When FePd6Sb (#123) is calculated with r²SCAN, the shear modulus of elasticity is 58.6 GPa, the Young's modulus is 158 GPa, the Poisson's ratio σ is 0.35, the mass density is 11.1 g/cc, the B is 174 GPa and the elastic anisotropy index Aᵁ is 0.43.
We ran r²SCAN on CuInTiZn (#47) and found that its shear modulus of elasticity is 50.0 GPa, its Young's modulus is 130 GPa, its Poisson's ratio σ is 0.30, its mass density is 7.57 g/cc, its B is 109 GPa and its elastic anisotropy index Aᵁ is 1.4.
We ran r²SCAN on FeRh2Ir2 (Immm) and found that its shear modulus of elasticity is 153 GPa, its Young's modulus is 390 GPa, its Poisson's ratio σ is 0.27, its mass density is 15.7 g/cc, its B is 283 GPa and its elastic anisotropy index Aᵁ is 0.33.
We ran r²SCAN+rVV10 on Bi3Ca9N2 (#164) and found that its shear modulus of elasticity is 34.0 GPa, its Young's modulus is 81.9 GPa, its Poisson's ratio σ is 0.20, its mass density is 4.71 g/cc, its B is 46.2 GPa and its elastic anisotropy index Aᵁ is 0.42.
We ran r²SCAN on Al4AuNi5 (#123) and found that its shear modulus of elasticity is 68.9 GPa, its Young's modulus is 183 GPa, its Poisson's ratio σ is 0.33, its mass density is 8.17 g/cc, its B is 179 GPa and its elastic anisotropy index Aᵁ is 2.8.
When InMgPt (#216) is calculated with r²SCAN, the shear modulus of elasticity is 24.5 GPa, the Young's modulus is 67.5 GPa, the Poisson's ratio σ is 0.38, the mass density is 8.79 g/cc, the B is 92.9 GPa and the elastic anisotropy index Aᵁ is 0.01.
When MoNb14V (#123) is calculated with r²SCAN, the shear modulus of elasticity is 30.6 GPa, the Young's modulus is 86.6 GPa, the Poisson's ratio σ is 0.42, the mass density is 8.51 g/cc, the B is 174 GPa and the elastic anisotropy index Aᵁ is 2.5.
We ran r²SCAN on YNi5Zn7 (Imm2) and found that its shear modulus of elasticity is 55.2 GPa, its Young's modulus is 145 GPa, its Poisson's ratio σ is 0.32, its mass density is 7.99 g/cc, its B is 132 GPa and its elastic anisotropy index Aᵁ is 0.93.
When S3SeTi2 (#6) is calculated with r²SCAN+rVV10, the shear modulus of elasticity is 27.5 GPa, the Young's modulus is 67.0 GPa, the Poisson's ratio σ is 0.22, the mass density is 3.74 g/cc, the B is 32.0 GPa and the elastic anisotropy index Aᵁ is 3.4.
When B6Ba3Ge2O16 (#2) is calculated with r²SCAN, the shear modulus of elasticity is 43.5 GPa, the Young's modulus is 111 GPa, the Poisson's ratio σ is 0.27, the mass density is 4.54 g/cc, the B is 78.7 GPa and the elastic anisotropy index Aᵁ is 1.2.
When Al4Mn3Pd (#47) is calculated with r²SCAN, the shear modulus of elasticity is 69.3 GPa, the Young's modulus is 171 GPa, the Poisson's ratio σ is 0.24, the mass density is 5.64 g/cc, the B is 106 GPa and the elastic anisotropy index Aᵁ is 1.7.
When Mo3N2 (R-3c) is calculated with r²SCAN, the shear modulus of elasticity is 149 GPa, the Young's modulus is 388 GPa, the Poisson's ratio σ is 0.30, the mass density is 9.26 g/cc, the B is 332 GPa and the elastic anisotropy index Aᵁ is 0.06.
We ran r²SCAN+U on O9V4 (#62) and found that its shear modulus of elasticity is 46.5 GPa, its Young's modulus is 123 GPa, its Poisson's ratio σ is 0.32, its mass density is 3.82 g/cc, its B is 110 GPa and its elastic anisotropy index Aᵁ is 1.2. Measurements on it find a density of 3.77 g/cm³ (orthorhombic, X-ray density).
We ran r²SCAN+rVV10 on ε-GaTe and found that its shear modulus of elasticity is 17.0 GPa, its Young's modulus is 42.0 GPa, its Poisson's ratio σ is 0.23, its mass density is 5.40 g/cc, its B is 22.3 GPa and its elastic anisotropy index Aᵁ is 2.2. Experiment gives GaTe (C2/m) a bulk modulus of 30 GPa (lattice constants under pressure). Experiment gives GaTe (monoclinic, C2/m) a density of 5.44 g/cm³.
When Ag3Mg4Pd (#123) is calculated with r²SCAN, the shear modulus of elasticity is 31.3 GPa, the Young's modulus is 82.6 GPa, the Poisson's ratio σ is 0.32, the mass density is 6.27 g/cc, the B is 76.7 GPa and the elastic anisotropy index Aᵁ is 2.8.
When F8InZn2 (#2) is calculated with r²SCAN+rVV10, the shear modulus of elasticity is 18.2 GPa, the Young's modulus is 47.8 GPa, the Poisson's ratio σ is 0.31, the mass density is 4.76 g/cc, the B is 36.3 GPa and the elastic anisotropy index Aᵁ is 5.0.
We ran r²SCAN+rVV10 on Br2Cl2CuRb2 (#64) and found that its shear modulus of elasticity is 7.7 GPa, its Young's modulus is 20.4 GPa, its Poisson's ratio σ is 0.32, its mass density is 3.75 g/cc, its B is 19.2 GPa and its elastic anisotropy index Aᵁ is 3.4.
When La4Co (I41/amd) is calculated with r²SCAN, the shear modulus of elasticity is 13.5 GPa, the Young's modulus is 35.1 GPa, the Poisson's ratio σ is 0.30, the mass density is 6.20 g/cc, the B is 29.5 GPa and the elastic anisotropy index Aᵁ is 0.10.
We ran r²SCAN on B3Be4O9Rb (#62) and found that its shear modulus of elasticity is 49.6 GPa, its Young's modulus is 118 GPa, its Poisson's ratio σ is 0.19, its mass density is 2.79 g/cc, its B is 50.3 GPa and its elastic anisotropy index Aᵁ is 2.4.
When AuGaZnZr (#47) is calculated with r²SCAN, the shear modulus of elasticity is 55.2 GPa, the Young's modulus is 144 GPa, the Poisson's ratio σ is 0.31, the mass density is 10.2 g/cc, the B is 123 GPa and the elastic anisotropy index Aᵁ is 0.46.
We ran r²SCAN on B4HfMg (#191) and found that its shear modulus of elasticity is 154 GPa, its Young's modulus is 363 GPa, its Poisson's ratio σ is 0.18, its mass density is 6.93 g/cc, its B is 186 GPa and its elastic anisotropy index Aᵁ is 1.5.
We ran r²SCAN on MoNb3Ti (#8) and found that its shear modulus of elasticity is 44.0 GPa, its Young's modulus is 122 GPa, its Poisson's ratio σ is 0.38, its mass density is 8.14 g/cc, its B is 176 GPa and its elastic anisotropy index Aᵁ is 1.0.
We ran r²SCAN on Rh2PtSn4 (R-3m) and found that its shear modulus of elasticity is 46.3 GPa, its Young's modulus is 124 GPa, its Poisson's ratio σ is 0.34, its mass density is 10.2 g/cc, its B is 131 GPa and its elastic anisotropy index Aᵁ is 0.86.
When Hg2MgSSe2 (#36) is calculated with r²SCAN+rVV10, the shear modulus of elasticity is 14.2 GPa, the Young's modulus is 39.3 GPa, the Poisson's ratio σ is 0.38, the mass density is 6.38 g/cc, the B is 54.6 GPa and the elastic anisotropy index Aᵁ is 0.33.
When As2HfTi (#164) is calculated with r²SCAN, the shear modulus of elasticity is 76.2 GPa, the Young's modulus is 191 GPa, the Poisson's ratio σ is 0.25, the mass density is 8.42 g/cc, the B is 128 GPa and the elastic anisotropy index Aᵁ is 0.74.
When C2LaMn (#38) is calculated with r²SCAN, the shear modulus of elasticity is 83.9 GPa, the Young's modulus is 206 GPa, the Poisson's ratio σ is 0.23, the mass density is 6.18 g/cc, the B is 122 GPa and the elastic anisotropy index Aᵁ is 0.22.
When Co2RhSc4Zn (#166) is calculated with r²SCAN, the shear modulus of elasticity is 58.7 GPa, the Young's modulus is 148 GPa, the Poisson's ratio σ is 0.26, the mass density is 5.81 g/cc, the B is 102 GPa and the elastic anisotropy index Aᵁ is 0.01.
When Ba3Ir2LiO9 (#194) is calculated with r²SCAN, the shear modulus of elasticity is 40.0 GPa, the Young's modulus is 104 GPa, the Poisson's ratio σ is 0.31, the mass density is 7.58 g/cc, the B is 89.3 GPa and the elastic anisotropy index Aᵁ is 0.49.
We ran r²SCAN on FeIr2 (Cmcm) and found that its shear modulus of elasticity is 125 GPa, its Young's modulus is 326 GPa, its Poisson's ratio σ is 0.31, its mass density is 18 g/cc, its B is 281 GPa and its elastic anisotropy index Aᵁ is 0.31.
When CTa2 (#58) is calculated with r²SCAN, the shear modulus of elasticity is 152 GPa, the Young's modulus is 384 GPa, the Poisson's ratio σ is 0.27, the mass density is 15 g/cc, the B is 275 GPa and the elastic anisotropy index Aᵁ is 0.19. As measured, CTa2 (P-3m1) has a density of 15.1 g/cm³ (298 K).
When C12H10CoKN10 (#15) is calculated with r²SCAN+rVV10, the shear modulus of elasticity is 8.6 GPa, the Young's modulus is 22.7 GPa, the Poisson's ratio σ is 0.32, the mass density is 1.64 g/cc, the B is 18.1 GPa and the elastic anisotropy index Aᵁ is 1.7.
We ran r²SCAN on In4Pd2Rh (#139) and found that its shear modulus of elasticity is 37.7 GPa, its Young's modulus is 103 GPa, its Poisson's ratio σ is 0.36, its mass density is 9.64 g/cc, its B is 121 GPa and its elastic anisotropy index Aᵁ is 1.3.